1. YZr₂Rh₄Zn [R-3m]: r²SCAN a-axis lattice constant 4.560 Å, c-axis length 22.84 Å, theoretical density 9.063 g/cm3, average nearest-neighbor distance 2.714 Å
2. TaNb₂Ni₂Al₇ [Cm]: LDA (remark: doubtful: it includes the strain energy of another functional's geometry) formation energy from the elements -0.29 eV atom⁻¹
3. ordered HgSn₀.₅Ge₀.₅Sb₁.₅P₀.₅ [P1], at 4 GPa: PBEsol near-Fermi-level density of states (DOS, window half-width ≈ 0.2 eV) 0.042 states/eV per atom
4. CrGa [P2₁]: r²SCAN theoretical density 6.896 g/cm3, average nearest-neighbor distance 2.694 Å, a-axis lattice constant 4.446 Å, lattice parameter b 5.444 Å, c-axis length 4.844 Å, β (conventional cell) 90.01 deg
5. Cr₂NiAg [P4/mmm], using the Cr₂NiCu cell parameters: PBEsol net spin moment 0.00 Bohr magnetons per atom
6. Nb₂CuAl₃ [R-3m]: HSE06 modulus of rigidity (Hill average) 125.7 GPa, aggregate Young's modulus Y (VRH) 299.3 GPa, elastic stiffness constant C11 322.4 GPa, elastic stiffness constant C12 68.21 GPa, elastic stiffness constant C13 79.78 GPa, elastic stiffness constant C33 351.7 GPa
7. ZrSe₂ [R-3m], using the ZrS₂ cell parameters: rSCAN calculated electronic band gap 0.00 eV [experiment: unstrained ZrSe2 (P-3m1): band gap 1.2 eV]
8. C₂H₁₂B₂N₂ [P2₁/c], at 4 GPa: r2SCAN+D3(BJ) average volume per atom 6.1 Å³ per atom [experiment: C2H12B2N2 (P21/c) at ambient pressure: volume 7.55 Å³/atom (100 K, diffraction)]
9. CaAlCl₅ [C2/c]: HISS calculated Eg^dir 6.195 eV
10. Cu₂MgGeS₂Se₂ [C2]: LDA calculated electronic band gap 0.41 eV
11. MoAlGe [I4mm]: MS-B86bl calculated electronic band gap 0.00 eV
12. VTe₂ [P6₃mc]: MS-B86bl net spin moment 0.44 Bohr magnetons per atom
13. Cs₅AuO₂Te [P4/mmm]: SCAN+rVV10 (remark: doubtful) hole effective mass mh* harmonically averaged over directions 1.919 m_e
14. C₁₀H₄N₂S₂ [P2₁/c], (010) plane strained biaxially by +3%: r2SCAN+rVV10 conduction-band effective mass 2.46 m_e
15. YLuN₂ [P-3m1]: PBEsol average volume per atom 13.6 Å³ per atom
16. TiSi2O6 [C2], +5.4% shear strain between [001] and [010]: PBEsol calculated Eg^dir 4.366 eV